Computed values

We ran MACE-MPA-0 (machine-learned potential) on Ba2Au4GaGe3 [P-4m2] and found that its lowest optical phonon at the zone centre (negative if imaginary) is 29.01 cm⁻¹.

When Ga₃BN₂P₂ [P3m1] is calculated with r²SCAN, the density of states within about 0.2 eV of the Fermi level is 0.070 states/eV per atom.

When Ag₂CdZn₃Ga₂S₈ [P1] (pressure: 2 GPa) is calculated with HSE, the volume is 20.9 Å³ per atom.

We ran r²SCAN on CdTe [R3m] and found that its shear modulus (Hill average) is 13.84 GPa, its Young's modulus (Hill average) is 37.24 GPa, its elastic constant C11 is 60.05 GPa, its elastic constant C12 is 32.86 GPa and its elastic constant C13 is 26.82 GPa. Experiment gives CdTe (F-43m) a shear modulus of 14.2 GPa. Experiment gives CdTe (zincblende, F-43m) a Young's modulus of 37 GPa.

We ran rev-vdW-DF2 on MgCu₅O₆ [P4mm] (pressure: 3 GPa) and found that its volume is 11.2 Å³ per atom.

We ran GGA-PBEsol on InAl5P3Sb3 [P3m1] and found that its formation energy is -0.21 eV per atom.

We ran GGA-PBEsol on LaInCdTeSe2 [Pm] and found that its formation energy is -0.93 eV per atom.

We ran PBEsol+DMFT on Mo₂W₇ [P-3m1] and found that its largest lasting moment of a d shell in the paramagnet is 0.075 μB, its largest instantaneous moment of a d shell is 1.715 μB and its mass enhancement of the quasiparticles is 1.020.

We ran DD-PBE0 on C₅H₄O₃ [P2₁/c] (pressure: 8 GPa) and found that its theoretical band gap is 5.40 eV.

When Y2ScGaN4 [Cmmm] is calculated with LDA, the volume is 12.3 Å³ per atom.

We ran HSE on Cu₆AlGe [P4/mmm] and found that its volume is 12.6 Å³ per atom.

When Ba4Sn2As5 [P2/m] is calculated with HSE, the density of states within about 0.4 eV of the Fermi level is 0.395 states/eV per atom.

We ran LDA on CaTl2Bi2 [Cmcm] (remark: doubtful) and found that its density of states within about 0.2 eV of the Fermi level is 0.436 states/eV per atom.

We ran HSE on AuSbSe [C2/m] and found that its density of states within about 0.2 eV of the Fermi level is 0.151 states/eV per atom.

We ran MACE-MPA-0 (machine-learned potential) on Sc₃Pd₂Ag [P4/mmm] and found that its shear modulus (Hill average) is 30.37 GPa, its Young's modulus (Hill average) is 81.44 GPa, its elastic constant C11 is 114.9 GPa, its elastic constant C12 is 71.09 GPa, its elastic constant C13 is 69.98 GPa and its elastic constant C33 is 115.2 GPa.

We ran BEEF-vdW on Cu₂MnSbS₄ [Fmm2] (ferromagnetic alignment) and found that its density of states within about 0.4 eV of the Fermi level is 0.365 states/eV per atom, its spin polarisation near the Fermi level is 51.76 % and its largest spin moment on one atom is 3.968 μB.

We ran r2SCAN+D3(BJ) on TaW3Se8 [P-6m2] (+2% uniaxial strain along [11-20], other dimensions held) and found that its mean distance to the nearest neighbour is 2.544 Å, its shortest distance from W to its first shell of neighbours is 2.536 Å and its longest distance from W to its first shell of neighbours is 2.550 Å.

When UV₂ [Fd-3m] (uniaxial strain ε = +1.5% along [001]) is calculated with N12, the density of states within about 0.2 eV of the Fermi level is 2.118 states/eV per atom, the energy relative to the unstrained cell is 1.867 meV/atom and the uniaxial stress, positive in tension is 2.656 GPa.

When CsRb₂MnO₄ [I-42m] is calculated with ωB97X, the theoretical band gap is 8.85 eV.

We ran WC on La₂Pt₂CuAuZn₄ [P-4m2] and found that its theoretical band gap is 0.00 eV.

We ran HSE on Sr₄Zn₃Ga [Pmm2] and found that its theoretical band gap is 0.00 eV.

When K₅AuO₂Se [P4/mmm] is calculated with SCAN+rVV10, the mean electron effective mass is 0.87 electron masses.

We ran AM05 on Y₂HfCu₆ [P6/mmm] (remark: doubtful: it includes the strain energy of another functional's geometry) and found that its formation energy is -0.10 eV per atom.

We ran GLLB-SC on Mg₃TeSe₂ [Immm] and found that its hole mass (harmonic mean over directions) is 0.518 m_e.

We ran r2SCAN+rVV10 on antiperovskite Mn4N [Pm-3m] and found that its volume is 12.5 Å³ per atom. Experiment gives it a volume of 11.57 Å³/atom (diffraction).

When GeBi₂S₂Te₂ [Pmm2] (pressure: 2 GPa) is calculated with optB88-vdW, the volume is 30.0 Å³ per atom.

When TiVB₆ [Cm] is calculated with SOGGA, the formation energy is -0.59 eV per atom.

When Zr₅W₂ [R-3m] is calculated with PET-MAD-S 1.6 (machine-learned potential), the volume is 20.8 Å³ per atom.

We ran vdW-DF-C09 on SiH8 [I-4m2] and found that its lowest optical phonon at the zone centre (negative if imaginary) is 58.76 cm⁻¹.

When CdSnS₂ [Amm2] is calculated with HSE (remark: doubtful: it includes the strain energy of another functional's geometry), the formation energy is -0.36 eV per atom.

We ran r²SCAN on Ru3ZnSi2 [P4/mmm] and found that its formation energy is -0.49 eV per atom.

When Zr₄Nb₅ [P-3m1] is calculated with r²SCAN, the volume is 20.1 Å³ per atom.